Simulation summary

When B1 CsCl (+2% (001) biaxial strain, out-of-plane dimension fixed) is calculated with DFT-PBEsol, the calculated band gap is 4.8 eV. When unstrained CsCl (Pm-3m) is measured, the band gap is 8.3 eV.

When Li₄SnO₄ [P1̄, no. 2] is calculated with DFT-PBEsol, the mean electron mass is 0.50 electron masses.

When PbTiO₃ [P4mm, no. 99] is calculated with PW91 (remark: doubtful), the mean electron mass is 0.83 electron masses.

When ScPb₂NbO₆ [Pmm2, no. 25] is calculated with DFT-PBE, the longest distance from Sc to its first shell of neighbours is 2.159 Å.

We ran DFT-PBEsol on Na₂HCl [R3̄m, no. 166] (+0.5% biaxial strain parallel to (101̄0)) and found that its energy relative to the unstrained cell is -0.045 meV/atom and its mean in-plane stress, positive in tension is 0.221 GPa.

When CrFeCoCd [F-43m] is calculated with DFT-r2SCAN (remark: doubtful: it includes the strain energy of another functional's geometry), the energy of formation is 0.4 eV per atom.

We ran DFT-HSE06 on In2PAs [P-4m2] and found that its calculated band gap is 1.0 eV.

We ran DFT-PBEsol on Ge₂COS [Cc, no. 9] (+0.75% biaxial strain parallel to (001)) and found that its mean electron mass is 0.37 electron masses.

We ran TPSS on Ba₂InTaO₆ [P4/mmm, no. 123] and found that its volume is 15 Å³ per atom.

When Pb₂Hg₃S₅ [I4̄m2, no. 119] (-3% biaxial strain parallel to (001)) is calculated with DFT-PBEsol, the calculated smallest direct gap is 0.536 eV.

When HgZnSeTe [P3m1] is calculated with WC, the lowest optical phonon at the zone centre (negative if imaginary) is 23.58 cm⁻¹.

We ran PET-MAD-S 1.6 (machine-learned potential) on PtPdTe4 [C2/m] and found that its volume is 26 Å³ per atom.